[revPBE+D3(BJ)] AgI (No. 225) (remark: without LO-TO splitting): highest zone-center phonon = 94 cm-1 [experiment: AgI (P63mc): highest zone-centre phonon = 112 cm⁻¹ (nanostructure, Raman scattering)]
[r²SCAN] AlYO3 (No. 74), with the lattice vectors of LaAlO3: computed band gap = 4.79 eV
[r²SCAN] Ga4C (No. 166), biaxially strained by -1% in the (0001) plane: volume = 18.3 Å³/atom
[PBE] TaBiSr2O6 (No. 25) (remark: doubtful): hole mass (harmonic mean over directions) = 1.047 m_e
[rev-vdW-DF2] marcasite-type RuSb2 (Pnnm): formation energy = -0.09 eV/atom [experiment: formation enthalpy = -50.4 kJ/mol (give or take 0.016, by direct synthesis calorimetry)]
[PBE+D3(BJ)] NbW2MoSe8 (Imm2), +0.75% biaxial strain in the (010) plane: energy relative to the unstrained cell = 1.374 meV/atom, mean in-plane stress, positive in tension = 1.585 GPa
[PET-OMAD-S (machine-learned potential)] SnZnO3 (No. 155): volume = 11.4 Å³/atom
[HSE06] ZrO2 (No. 137), uniaxially strained by +1.2% along [110]: computed band gap = 5.62 eV [experiment: unstrained ZrO2 (tetragonal, P42/nmc): band gap = 5.8 eV]
[PET-OMat-S (machine-learned potential)] PtPdGeSi (No. 31): bulk modulus = 145 GPa
[r²SCAN] GeSiN2O (No. 4), biaxially strained by +0.75% in the (100) plane: volume = 13.0 Å³/atom
[PBE+D3] GePH6F, sheet: computed smallest direct gap = 5.058 eV
[r²SCAN+rVV10] B4NPAs2 (No. 25): computed band gap = 0.00 eV
[r²SCAN+rVV10] ordered VS0.5Se1.5 (No. 156), biaxially strained by +2% in the (0001) plane: density of states within about 0.2 eV of the Fermi level = 0.163 states/eV per atom, spin polarisation near the Fermi level = -3.29 %, largest spin moment on one atom = 1.100 μB
[PBEsol] B2 RuGa (Pm-3m): density of states within about 0.2 eV of the Fermi level = 0.945 states/eV per atom, mean Fermi velocity = 4.609 10⁵ m/s, Drude plasma energy (mean over directions) = 7.329 eV, resistivity times mean free path, ρλ (mean over directions) = 5.806 10⁻¹⁶ Ω m²
[AM05] TaZrCaKO6 (No. 216) (remark: doubtful): hole mass (harmonic mean over directions) = 1.376 m_e
[PBE] MoTiN2 (No. 187), P = 9 GPa: lowest optical phonon at the zone centre (negative if imaginary) = 245.7 cm⁻¹